Within vdW-DF-C09, Ti2SSe2Te (Cm) is found to have a mean atomic volume of 21.9 A^3/atom. Within SCAN, tausonite (strontium titanate) is found to have a mean atomic volume of 11.9 A^3/atom. When it is measured, the volume is 11.91 Å³/atom (diffraction). Zr4MoC5 (R-3m, No. 166) (+1.6% strain applied along the [0001] axis) was studied in DFT-PBEsol, where its mean atomic volume equals 12.2 A^3/atom. La3InC (Pm-3m) was studied in DFT-PBEsol, where its mean atomic volume equals 27.6 A^3/atom. Tl3TiF6 (Fm-3m, No. 225) was studied in DFT-PBE, where its mean atomic volume equals 20.2 A^3/atom. Within MACE-MPA-0 (machine-learned potential), Sc3AlN4 (R-3m) is found to have a mean atomic volume of 10.7 A^3/atom. Within PET-OMat-S (machine-learned potential), MgZn3O4 (Cc) (-1% biaxial strain in the (001) plane) is found to have a mean atomic volume of 12.2 A^3/atom. WRuN2 (P3m1, No. 156) was studied in DFT-PBEsol, where its mean atomic volume equals 11.1 A^3/atom.